With SevenNet-0 (machine-learned potential), we obtain for Ru3Ni (space group Imm2) an average volume per atom of 13.2 Å³/atom.
Calculations on TiNb3CN3 (space group P3m1) (-0.8% biaxial strain in the (0001) plane) with r2SCAN meta-GGA yield a strain component in the direction normal to (0001) of 0.897 %.
Calculations on MgInSnSb (space group P4mm) (+1.5% uniaxial strain along [001], other dimensions held) with r2SCAN-L (remark: doubtful) yield a DOS within ~0.2 eV of E_F of 0.388 states/eV per atom and a mean magnitude of the group velocity on the Fermi surface of 8.762 10⁵ m/s.
Calculations on TaCdCu (space group P4/nmm) with PET-OMat-S (machine-learned potential) yield a lowest zone-centre optic mode frequency (negative when imaginary) of 33.59 cm⁻¹.
Calculations on Mg6GeO8 (space group Fm-3m) (+0.8% biaxial strain in the (001) plane) with HSE06 hybrid DFT yield a computed min. direct gap of 6.148 eV, an orientationally averaged effective hole mass (harmonic average) of 1.220 mₑ, an E_strain of 1.035 meV per atom and a direction-averaged in-plane stress σ_ip (positive for tension) of 2.321 GPa.
With r2SCAN meta-GGA, we obtain for Fe4RhPd3 (space group P4/mmm) a magnetic moment of 1.86 Bohr magnetons per atom.
With DFT (PBEsol), we obtain for BeHg4Se5 (space group I-4) (+1.6% biaxial strain in the (100) plane) an E_strain of 2.345 meV per atom and a direction-averaged in-plane stress σ_ip (positive for tension) of 0.927 GPa.
As measured, unstrained Cr2B (I4/mcm) has a volume of 9.67 Å³/atom (diffraction). With HSE06 hybrid DFT, we obtain for tetragonal Cr2B (+1% equibiaxial strain in (001)) an average volume per atom of 9.2 Å³/atom.